First-principles data

Within HLE17, PbSiO4 (space group P-42_1m, #113) (using the SnSiO4 cell parameters) is found to have a calculated direct band gap of 1.095 eV.
Within HSEsol, RaAl2Br6 (space group R3, #146) is found to have a calculated direct band gap of 4.414 eV.
Y2CS (space group R3m, #160) was studied in PBEsol0, where its calculated direct band gap equals 1.718 eV.
TiGe3C4 (space group R3m) was studied in revTPSS, where its calculated direct band gap equals 1.717 eV.
As measured, Ga2Al3N5 (alloy, P63mc) has a band gap of 5.0 eV (film, 10 K, band-edge photoluminescence peak). Within DFT-HSE06, Ga2Al3N5 (space group R3m, #160) (under an applied pressure of 6 GPa) is found to have a calculated direct band gap of 4.422 eV.
GaAl2B2N5 (space group Imm2) (at 8 GPa) was studied in r²SCAN0, where its calculated direct band gap equals 5.258 eV.
Ga2Al2B3P7 (space group I-4m2, #119) (using the Ga2Al2B3As7 cell parameters) was studied in DFT-HSE06, where its calculated direct band gap equals 1.742 eV.
Within DFT-HSE06, SrSe3 (space group Pc, #7) is found to have a calculated direct band gap of 1.460 eV and a directional harmonic mean hole mass ⟨1/mh*⟩⁻¹ of 0.561 m₀.
Within DFT-HSE06, B3PAsSb (space group Cm, #8) (uniaxial [100] strain of +0.8%) is found to have a calculated direct band gap of 1.677 eV.
KRb3Cl4F4 (space group Amm2, #38) (under +5.4% shear between [001] and [100]) was studied in M08-HX, where its calculated direct band gap equals 7.862 eV.
Within DFT-r2SCAN, cristobalite-type AlPO4 (space group I-4, #82) ((001)-plane biaxial strain: -3%, cell clamped out of plane) is found to have a calculated direct band gap of 6.704 eV.
Within r²SCAN+D3(BJ)-ATM, CsRb3AuICl2 (space group Pm, #6) is found to have a calculated direct band gap of 3.553 eV.
As measured, HfS3 (monoclinic ZrSe3-type, P21/m) has a smallest direct gap of 2.3 eV (nanostructure, UV-vis-NIR absorption). Within TASK, HfS3 (space group P21/m) (+1.5% uniaxial strain along [010]) is found to have a calculated direct band gap of 2.052 eV.
MgCdSn2O6 (space group R3) was studied in DFT-HSE06, where its calculated direct band gap equals 3.288 eV.
ZnAu2GeS2Se2 (space group C2, #5) was studied in HSE12, where its calculated direct band gap equals 1.701 eV.
Within DFT-PBEsol, InAl3P2As2 (space group P-4m2, #115) (uniaxial [110] strain of -1%) is found to have a calculated direct band gap of 1.189 eV.